Computed values

VTiO4 (space group C2221) by r²SCAN+U → ΔH_f -2.85 eV/atom
Si2BP (space group R3m) by DFT-r2SCAN → shear modulus 91 GPa, E 214 GPa
CoVNb (space group Amm2) by DFT-r2SCAN → largest atomic magnetic moment 1.48 μ_B, magnetisation μ_0M 0.00 T, magnitude of the spin polarisation of the Fermi-level density of states 0.00 %, lowest energy among non-FM spin configurations, referenced to FM -10 meV per magnetic atom
SrAlSiN3 (space group Cc) by DFT-r2SCAN → calculated bandgap 3.87 eV
Co2Fe7 (space group P-3m1) by PBEsol+DMFT at 600 K with a fixed double counting, paramagnetic → DMFT spectral gap in the paramagnetic state 0.0 eV, largest instantaneous local magnetic moment along one axis from DMFT 2.52 μ_B, long-time local moment from DMFT 2.12 μ_B
2H delafossite AlAgO2 by r²SCAN, harmonic → frequency of the lowest-lying optic mode at the Brillouin-zone centre (r²SCAN, imaginary taken as negative) 48 cm^-1, r2SCAN wavenumber of the highest optical mode at Γ excluding the non-analytical term 807 cm^-1, minimum r2SCAN phonon frequency at cell-doubling zone-boundary points (negative if imaginary) 24 cm^-1, r2SCAN most negative phonon frequency (0 if no imaginary modes) 0 cm^-1, maximum phonon frequency (r2SCAN) 820 cm^-1, phonon DOS centroid (r2SCAN) 391 cm^-1 [observed: AlAgO2 (3-layer polytype, R-3m): highest zone-centre phonon = 711 cm⁻¹ (powder, Raman)]
rock salt BaS (space group Fm-3m), (100) face by r²SCAN+rVV10 → E_surf 0.47 J/m²
In2GeSe (space group I-42d), (110) face by DFT-r2SCAN → ionisation energy 4.97 eV
ThTe2Br2 (space group C2/m) by DFT-r2SCAN → electronic contribution to the dielectric constant from r2SCAN 7.08
Cu2RbS3 (space group C2/m) by r²SCANh → ΔH_f -0.47 eV/atom
Ga2CaO4 (space group C2) by DFT-r2SCAN → D_calc 4.25 g/cc, E_compound − E_competing phases 38 meV per atom, cohesive energy 5.12 eV/atom
Ti6O (space group P-31c), (0001) face by DFT-r2SCAN → work function φ 4.29 eV
MgSr2H6 (space group P-3m1) by DFT-r2SCAN → calculated bandgap 3.31 eV
CoMgAs2O7 (space group P21/c) by derived from the RPA on the spins' coupling (on r²SCAN+U's orbitals) (remark: too small to rank the orders) → E_FM − E_AFM for the lowest antiparallel configuration (RPA) 1.1 meV per magnetic atom
Pr2IrB10 (space group Pbam) by DFT-HSE06 (remark: 4f levels left out) → calculated bandgap 0.00 eV
BiLa3O6 (space group R-3) by DFT-r2SCAN → shear modulus 41 GPa, E 110 GPa